GAM run on HfTi2Zn (P4/mmm) (remark: without LO-TO splitting) finished: maximum zone-center phonon frequency (no LO-TO splitting) = 251 cm⁻¹
GGA-PBEsol run on MgLaScCd (F-43m) (remark: without LO-TO splitting) finished: maximum zone-center phonon frequency (no LO-TO splitting) = 213 cm⁻¹
GGA-PBEsol run on B19 WIr (Pmma), (100) biaxial strain, ε = -0.75% (remark: without LO-TO splitting) finished: maximum zone-center phonon frequency (no LO-TO splitting) = 196 cm⁻¹
GGA-PBEsol run on ordered KI0.25Cl0.25Br0.5 (I-4), (001) biaxial strain, ε = +0.75% (remark: without LO-TO splitting) finished: maximum zone-center phonon frequency (no LO-TO splitting) = 146 cm⁻¹
GGA-PBEsol run on V3MoO6 (R3) (remark: without LO-TO splitting) finished: maximum zone-center phonon frequency (no LO-TO splitting) = 651 cm⁻¹
MACE-MPA-0 (machine-learned potential) run on RuSi2 (Fm-3m) (remark: without LO-TO splitting) finished: maximum zone-center phonon frequency (no LO-TO splitting) = 265 cm⁻¹
GGA-PBEsol run on ordered PbSnS1.5Se0.5 (R-3m), [0001] axis strained by -4.5%, remaining dimensions unchanged (remark: without LO-TO splitting) finished: maximum zone-center phonon frequency (no LO-TO splitting) = 240 cm⁻¹
r²SCAN run on In4N2PAs (I-4), (001) plane strained biaxially by +3%, remaining dimensions unchanged (remark: without LO-TO splitting) finished: maximum zone-center phonon frequency (no LO-TO splitting) = 461 cm⁻¹
HSE run on YAgSe2 (P2_12_12_1) (remark: without LO-TO splitting) finished: maximum zone-center phonon frequency (no LO-TO splitting) = 226 cm⁻¹
GGA-PBEsol run on ferroelectric lithium tantalate (R3c), (10-10) biaxial strain, ε = -0.8% (remark: without LO-TO splitting) finished: maximum zone-center phonon frequency (no LO-TO splitting) = 909 cm⁻¹
GGA-PBEsol run on YFe2GeSi (I4mm), (001) plane strained biaxially by +1.5%, remaining dimensions unchanged (remark: without LO-TO splitting) finished: maximum zone-center phonon frequency (no LO-TO splitting) = 418 cm⁻¹
HSE run on Bi2Se2Te (I4/mmm) (remark: without LO-TO splitting) finished: maximum zone-center phonon frequency (no LO-TO splitting) = 187 cm⁻¹; vs experiment: Bi2Se2Te (alloy, rhombohedral tetradymite, mixed Se/Te outer layers, R-3m): highest zone-centre phonon = 165 cm⁻¹ (Raman spectroscopy)
r²SCAN run on SrNiF6 (R-3m), under 8 GPa (remark: without LO-TO splitting) finished: maximum zone-center phonon frequency (no LO-TO splitting) = 674 cm⁻¹
GGA-PBEsol run on ordered Cd0.5Hg0.5Se0.75Te0.25 (R3m) (remark: without LO-TO splitting) finished: maximum zone-center phonon frequency (no LO-TO splitting) = 188 cm⁻¹
MACE-MPA-0 (machine-learned potential) run on Mg2RuGa (P6_3/mmc) (remark: without LO-TO splitting) finished: maximum zone-center phonon frequency (no LO-TO splitting) = 274 cm⁻¹
MACE-MPA-0 (machine-learned potential) run on cubic perovskite strontium ferrate(IV) (Pm-3m), under uniaxial strain of +1.5% in the [001] direction (remark: without LO-TO splitting) finished: maximum zone-center phonon frequency (no LO-TO splitting) = 418 cm⁻¹; vs experiment: unstrained SrFeO3 (cubic perovskite, Pm-3m): highest zone-centre phonon = 559 cm⁻¹ (300 K, far-infrared ellipsometry)
HSE06+D3(BJ) run on HfTi2S4Se2 (P-3m1) (remark: without LO-TO splitting) finished: maximum zone-center phonon frequency (no LO-TO splitting) = 387 cm⁻¹
GGA-PBEsol run on ordered Hg0.25Zn0.75Se0.5Te0.5 (P3m1) (remark: without LO-TO splitting) finished: maximum zone-center phonon frequency (no LO-TO splitting) = 214 cm⁻¹
r²SCAN run on ordered RbGaSi0.5Ge0.5 (P-6m2), (0001) biaxial strain, ε = +2% (remark: without LO-TO splitting) finished: maximum zone-center phonon frequency (no LO-TO splitting) = 329 cm⁻¹
SOGGA run on ZrNi2Zn3 (P6/mmm) (remark: without LO-TO splitting) finished: maximum zone-center phonon frequency (no LO-TO splitting) = 351 cm⁻¹
CHGNet 0.3.0 (machine-learned potential) run on cobalt sulfarsenide (Pmn2_1), [010]–[001] shear strain: +1.2% (remark: without LO-TO splitting) finished: maximum zone-center phonon frequency (no LO-TO splitting) = 247 cm⁻¹
optB88-vdW run on TiPtS4 (P-3m1), on the lattice of TiPtSe4 (remark: without LO-TO splitting) finished: maximum zone-center phonon frequency (no LO-TO splitting) = 312 cm⁻¹
PET-OMat-S (machine-learned potential) run on B2 CoFe, (111) biaxial strain, ε = -3% (remark: doubtful: this method may have relaxed the cell to another structure than the given one; without LO-TO splitting) finished: maximum zone-center phonon frequency (no LO-TO splitting) = 276 cm⁻¹
HSE06+D3(BJ) run on ZrMoS4 (Pm), (001) biaxial strain, ε = -1.5% (remark: without LO-TO splitting) finished: maximum zone-center phonon frequency (no LO-TO splitting) = 428 cm⁻¹
r²SCAN run on Sn3Ge4 (R-3m) (remark: without LO-TO splitting) finished: maximum zone-center phonon frequency (no LO-TO splitting) = 269 cm⁻¹
HSE06+D3(BJ) run on ordered ZnSi0.5Ge0.5Se3 (R3) (remark: without LO-TO splitting) finished: maximum zone-center phonon frequency (no LO-TO splitting) = 383 cm⁻¹
GGA-PBEsol run on In5SnSb3Te (P1), under uniaxial strain of -1.2% in the [010] direction (remark: without LO-TO splitting) finished: maximum zone-center phonon frequency (no LO-TO splitting) = 188 cm⁻¹
BLYP run on AgGa3As2Te2 (P-4m2) (remark: without LO-TO splitting) finished: maximum zone-center phonon frequency (no LO-TO splitting) = 227 cm⁻¹
PBEsol+D3(BJ) run on Ca3BPO3 (P6_3/mmc) (remark: without LO-TO splitting) finished: maximum zone-center phonon frequency (no LO-TO splitting) = 1326 cm⁻¹
GGA-PBEsol run on ordered InP0.5Sb0.5 (R3m) (remark: without LO-TO splitting) finished: maximum zone-center phonon frequency (no LO-TO splitting) = 305 cm⁻¹
HSE run on Cs2MgH4 (I4/mmm) (remark: without LO-TO splitting) finished: maximum zone-center phonon frequency (no LO-TO splitting) = 1036 cm⁻¹
HSE run on Si3N (P6_322) (remark: without LO-TO splitting) finished: maximum zone-center phonon frequency (no LO-TO splitting) = 388 cm⁻¹